[r2SCAN+SOC] TiCu3S4 (space group P-43m): ΔHf = -0.77 eV/atom
[AM05] CsBi2F7 (space group Cmmm): V/N = 19.8 Å³/atom
[r2SCAN+rVV10] cubic TiS₂ (space group Fd3̄m): V/N = 19.3 Å³/atom [measured: TiS2 (C2/m): volume = 39.12 Å³/atom (diffraction)]
[SCAN+rVV10] Mg2 Pb3 S5 (space group R3̄m), +2% uniaxial strain along [1-100]: calculated minimum direct band gap = 1.165 eV
[revM06] ordered SrMgSi₀.₇₅Ge₀.₂₅ (space group Pm): calculated E_gap = 1.46 eV
[r2SCAN] Cr1 Mo3 (space group Immm), -1% biaxial strain in the (001) plane: V/N = 14.5 Å³/atom
[LDA] Al3 Co1 Ni1 Pt1 Zr3 (space group P6̄) (remark: doubtful: it includes the strain energy of another functional's geometry): ΔHf = -0.79 eV/atom
[Hartree-Fock] As2 Li3 Lu1 (space group C2/m): maximum zone-centre vibrational frequency of the computational cell = 452.7 cm⁻¹
[PBEsol] Ba2 Cd1 In2 O6 (space group C2/m): V/N = 17.4 Å³/atom
[PET-OMat-S (machine-learned potential)] Ba1 Ga5 (space group P6/mmm): V/N = 23.5 Å³/atom
[PBEsol] AgZnVS2O2 (space group C2): me* = 1.13 m_e
[optB88-vdW] ordered ScCuSTe₀.₅Se₀.₅ (space group Cm) (remark: doubtful: it includes the strain energy of another functional's geometry): ΔHf = -1.21 eV/atom
[HSE06] Ba2 Pb3 S6 Sn1 (space group C2) (remark: doubtful: the cell and its end members may not have kept one structure): ΔE_mix vs. C2/m Ba₅SnS₆ and C2/m Pb₅SnS₆ = -3.177 meV per atom
[r2SCAN+D4] ordered ZnSe₀.₈Te₀.₂ (space group I4̄m2), -2% biaxial strain in the (100) plane: energy relative to the unstrained structure = 7.101 meV per atom, average in-plane stress (tensile positive) = -2.438 GPa
[r2SCAN] Ga1 In1 Zn1 (space group P4/nmm): lowest ω_opt(Γ) (< 0 if imaginary) = 42.72 cm⁻¹
[GW (G0W0@r2SCAN)] ordered Na₀.₈K₀.₂I (space group Immm): calculated minimum direct band gap = 5.915 eV
[WC] Mo2 Ta3 W1 (space group P4/mmm): DOS within ~0.2 eV of EF = 0.699 states/eV per atom
[LDA] ordered Sn₀.₁₂₅Si₀.₈₇₅ (space group R3), +3% biaxial strain in the (0001) plane: calculated E_gap = 0.00 eV
[r2SCAN] Mg3 Nb2 O8 (space group C2/m), -3% uniaxial strain along [001] (remark: without LO-TO splitting): ω_max(Γ) = 858 cm⁻¹
[WC] Cu3 Mo1 (space group Pm3̄m) (remark: not the ground state): calculated E_gap = 0.00 eV
[PET-OMat-S (machine-learned potential)] ordered Zr₁.₅Ti₀.₅Pd (space group Amm2): V/N = 19.2 Å³/atom
[r2SCAN] Ba1 Cu1 Ge1 (space group P6̄m2) (remark: doubtful: two programs disagree under PBEsol): c-axis resistivity–mean free path product = 94.61 10⁻¹⁶ Ω m²
[rev-vdW-DF2] Mo3 Nb4 Ta2 W3 (space group Cm) (remark: doubtful: it includes the strain energy of another functional's geometry): ΔE_mix vs. P2/m TaNb₂Mo₃ and P2/m TaNb₂W₃ = -1.383 meV per atom
[r2SCAN] Mn2 Sb2 Sr1 (space group P3̄m1), -2% biaxial strain in the (0001) plane (remark: not the ground state; doubtful: it relaxed to a cell whose proportions differ from the given one's by over 8%): lowest ω_opt(Γ) (< 0 if imaginary) = 64.78 cm⁻¹
[SevenNet-0 (machine-learned potential)] Ge1 Sr1 Ti1 (space group P4/nmm) (remark: doubtful: it relaxed to a cell whose proportions differ from the given one's by over 8%): G_VRH = 9.57 GPa, Young's modulus (Voigt–Reuss–Hill average) = 24.88 GPa, C11 = 45.27 GPa, C12 = 16.18 GPa, C13 = 11.85 GPa, C33 = 25.46 GPa
[MACE-MPA-0 (machine-learned potential)] As1 Hf1 P1 Ta1 (space group P6̄m2): incompressibility = 143 GPa
[r2SCAN+SOC] Al1 Hf4 Pb1 (space group I422): DOS within ~0.2 eV of EF = 0.557 states/eV per atom
[PET-OMAD-S (machine-learned potential)] WC-type MoC, +2% biaxial strain in the (0001) plane (remark: without LO-TO splitting): ω_max(Γ) = 572 cm⁻¹
[PET-OMat-S (machine-learned potential)] Bi1 La1 Ni1 (space group F4̄3m), +1.2% shear strain between [001] and [110] (remark: without LO-TO splitting): ω_max(Γ) = 132 cm⁻¹
[HSE06] Au1 Ge2 (space group C2/c): calculated E_gap = 0.00 eV
[r2SCAN] RaGaO6I (space group P312): lowest ω_opt(Γ) (< 0 if imaginary) = 77.38 cm⁻¹, average electronic part of the relative permittivity = 3.211, long-wavelength index of refraction (isotropic average) = 1.792
[PBEsol] Zn6STe5 (space group C222): ΔHf = -0.45 eV/atom